Benchmark for EuFe2As2 (I4/mmm)

Band gap: calculated: r²SCAN 0.00 eV; PBE 0.00 eV; PW91 0.00 eV; HSE06 0.00 eV; PBEsol 0.00 eV | lab: 0 eV (tetragonal ThCr2Si2-type, metallic, no gap)
Volume: calculated: r²SCAN 19.09 Å³/atom; MACE-MPA-0 (machine-learned potential) 16.61 Å³/atom; PET-OMat-S (machine-learned potential) 17.12 Å³/atom; PBE 16.97 Å³/atom; PBEsol 16.01 Å³/atom | lab: 18.50 Å³/atom (diffraction)
Plasma energy: calculated: r²SCAN 1.33 eV | lab: 1.74 eV (single crystal, in the basal plane, 295 K, Drude-Lorentz fit of ab-plane optical conductivity)